PdSn4 (Ccce): calculated and measured properties

### Volume
| source | value | notes |
|---|---|---|
| expt. | 23.55 Å³/atom | diffraction |
| r²SCAN+rVV10 | 23.73 Å³/atom | calculated |
| DFT (PBE) | 24.92 Å³/atom | calculated |
| DFT (PBEsol) | 23.56 Å³/atom | calculated |
| PET-OMat-S (machine-learned potential) | 24.9 Å³/atom | calculated |
| DFT (LDA) | 23 Å³/atom | calculated |
| r²SCAN+D3(BJ)+SOC | 23.62 Å³/atom | calculated |
| MS-PBEl | 23.85 Å³/atom | calculated |
| MS1 | 23.66 Å³/atom | calculated |
| PET-OMAD-S (machine-learned potential) | 23.48 Å³/atom | calculated |
| DFT (r2SCAN) | 24.17 Å³/atom | calculated |
| revPBE | 25.87 Å³/atom | calculated |
| PET-MAD-S 1.6 (machine-learned potential) | 24.21 Å³/atom | calculated |
| MACE-MPA-0 (machine-learned potential) | 24.62 Å³/atom | calculated |
| SCAN | 23.91 Å³/atom | calculated |

### Bulk modulus
| source | value | notes |
|---|---|---|
| expt. | 89 GPa | powder |
| DFT (PBEsol) | 68 GPa | calculated |
| DFT (PBE) | 56 GPa | calculated |
| r²SCAN+rVV10 | 70 GPa | calculated |
| DFT (r2SCAN) | 65 GPa | calculated |

### Formation energy
| source | value | notes |
|---|---|---|
| expt. | -135 kJ/mol, or -0.2798 eV/atom | formation enthalpy |
| DFT (PBEsol) | -0.297 eV/atom | calculated |
| DFT (PBE) | -0.231 eV/atom | calculated |
| r²SCAN+D3(BJ)+SOC | -0.174 eV/atom | calculated |
| PET-OMAD-S (machine-learned potential) | -0.295 eV/atom | calculated |
| optB86b-vdW | -0.251 eV/atom | calculated |
| MS-PBEl | -0.292 eV/atom | calculated |
| PET-MAD-S 1.6 (machine-learned potential) | -0.148 eV/atom | calculated |
| DFT (r2SCAN) | -0.151 eV/atom | calculated |
| MACE-MPA-0 (machine-learned potential) | -0.243 eV/atom | calculated |
| revPBE | -0.171 eV/atom | calculated |
| DFT (LDA) | -0.284 eV/atom | calculated |
| BLYP | -0.048 eV/atom | calculated |
| BEEF-vdW | -0.202 eV/atom | calculated |
| SCAN | -0.203 eV/atom | calculated |